formula; symmetry; case; functional; remark; volume [Å³ per atom]; measured
ordered Mg₀.₅Zn₀.₅Se; P4̄m2, tetragonal; -; PET-OMat-S (machine-learned potential); -; 25.3; -
BaSrCu₂Si₂; P3̄m1, trigonal; -; DFT (r2SCAN); -; 23.8; -
Cs₂Al₂P₂S; C2/m, monoclinic; (001) plane strained biaxially by -1%; hybrid DFT (HSE06); -; 27.7; -
AlB₃N₄; P4̄m2, tetragonal; at a pressure of 3 GPa; PET-OMAD-S (machine-learned potential); -; 6.8; -
ZrV₂NbN₄; P4/mmm, tetragonal; -; DFT (r2SCAN); not the ground state; 10.5; -
Ti₂Hf₃CN₄; P6̄m2, hexagonal; -; DFT (PBEsol); -; 11.1; -
CuPN₂; I4̄2d, tetragonal; +2.25% strain applied along the [110] axis; PET-OMat-S (machine-learned potential); -; 9.9; -
PtAu₃; P4/mmm, tetragonal; -; MACE-MPA-0 (machine-learned potential); -; 17.4; -
CsCl₃; R3̄m, rhombohedral; -; vdW-DF3-opt1; -; 29.8; -
IrAgCu₃; Cm, monoclinic; (001) plane strained biaxially by +3.6%; SOGGA11; -; 14.7; -
Sr₂SnS₃Se; Ama2, orthorhombic; -; r2SCAN+rVV10; -; 27.7; -
TaCuGeSi; P4/nmm; -; DFT (PBEsol); -; 14.3; -
In₄AlP₄Sb; Imm2, orthorhombic; -0.75% strain applied along the [010] axis; DFT (r2SCAN); -; 26.2; -
LaCu2Ge2; I4/mmm; -; hybrid DFT (HSE06); -; 18.2; -
HfAgCu₄; F4̄3m, cubic; -; r2SCAN+SOC; -; 13.7; -
AgSb₃O₆; P2/m, monoclinic; -; DFT (LDA); -; 14.3; -
CsRb4I2Cl3; Immm; -; DFT (PBEsol); -; 41.7; -
Hg2GaAl; C2/m; -; DFT (PBEsol); -; 20.1; -
ordered PtSe₁.₅Te₀.₅; P3m1, trigonal; at a pressure of 2 GPa; r2SCAN+D3(BJ); -; 20.7; -
Y₂LuAuZn₂; P3̄m1, trigonal; -; DFT (r2SCAN); -; 22.2; -
C40 CrSi2; P6222; -3.6% uniaxial strain along [0001]; DFT (PBEsol); -; 11.4; unstrained CrSi2 (P6422): volume = 12.02 Å³/atom (diffraction)
La₆Sn₃O₂; I4/mmm, tetragonal; -; hybrid DFT (HSE06); -; 29.1; -
Zr2N; P42/mnm; -; DFT (r2SCAN); -; 16.1; -
Ca3Ta2O8; R-3m; -; MS-B86bl; -; 15.1; -
CaZnGa2Al; I-4m2; +3% biaxial strain in the (001) plane; DFT (PBEsol); -; 19.6; -
Pd₂In₃; P3̄m1, trigonal; +1% strain applied along the [112̄0] axis; PET-OMat-S (machine-learned potential); -; 20.9; -
Hg₃Te₂Cl₂; I2₁3, cubic; -; DFT (r2SCAN); -; 30.2; volume = 29.01 Å³/atom (diffraction)
KBaHgAs; F4̄3m, cubic; -; DFT (PBEsol); -; 30.9; -
BaGa₂Se₂Te₂; Cccm, orthorhombic; -; DFT (r2SCAN); -; 33.1; -
CaHgCl₂; R3̄m, rhombohedral; -; DFT (r2SCAN); -; 32.9; -
YHBr₂; P6₃/mmc, hexagonal; -; HSE06+D3; -; 22.6; -
MgLa₂GeO₆; R3̄, rhombohedral; at a pressure of 10 GPa; PBE0; -; 11.1; -